First-principles data

compound, symmetry, case, functional, remark, volume [Å³ per atom], observed
CsRbMg2Sb2, P4mm, -, vdW-DF3-opt1, -, 34.0, -
rhombohedral RbBiSTe, No. 160, -, PBEsol, -, 32.6, -
tetragonal BaAuIn3, No. 107, biaxially strained by -2% in the (110) plane, optPBE-vdW, -, 28.5, -
triclinic ordered CdSn0.5Ge0.5Br4, No. 2, -, r2SCAN+rVV10, -, 30.2, -
cubic ScMn5, No. 216, -, r2SCAN, not the ground state; doubtful, 16.8, -
monoclinic ordered In0.25Al0.5Ga0.25As0.5Sb0.5, No. 6, biaxially strained by -1.5% in the (010) plane, HSE06, -, 26.8, -
orthorhombic silicon disulfide, -, -, LDA, doubtful: it relaxed to a cell whose proportions differ from the given one's by over 8%, 22.5, volume 24.96 Å³/atom (diffraction)
orthorhombic Li2RbPSe2S2, No. 42, -, r2SCAN+D4, -, 23.8, -
L21 Cu2ZnAl, Fm-3m, -, vdW-DF-cx, -, 12.6, -
MoRuGe, P-6m2, -, HSE06, -, 14.3, -
orthorhombic K2PdF3Cl, No. 38, -, r2SCAN, -, 19.7, -
tetragonal Ru3InSiGe, No. 139, -, PET-OMat-S (machine-learned potential), -, 14.5, -
tetragonal TaIr, No. 123, +1% [100] uniaxial strain, HSE06, -, 15.8, unstrained TaIr (Pmma): volume 15.47 Å³/atom (diffraction)
Pt3Rh, Pm-3m, -, PBEsol, -, 14.6, -
GaAl3AsSb3, Amm2, -, rev-vdW-DF2, -, 28.6, -
hexagonal NaTaSe2, No. 187, -, r2SCAN, -, 20.3, -
monoclinic ordered ZrS0.5SeTe0.5, No. 6, +1.6% [001] uniaxial strain, LDA, -, 24.9, -
orthorhombic Ag2POF5, No. 44, -, MS1, -, 16.6, -
rhombohedral ordered Cd0.6Hg0.4Se, No. 160, -, Stillinger-Weber (force field), -, 27.9, -
MnZnSn2O6, R3, -, MACE-MPA-0 (machine-learned potential), -, 12.3, -
TaPt, P4/mmm, -, MS2, -, 15.8, -
monoclinic Cs4IrO4, No. 12, -, HSE06, -, 25.3, -
SrCaO4, P2/c, -, SCAN+rVV10, -, 13.7, -
cubic SrCa3Ag, No. 221, -, BEEF-vdW, -, 42.7, -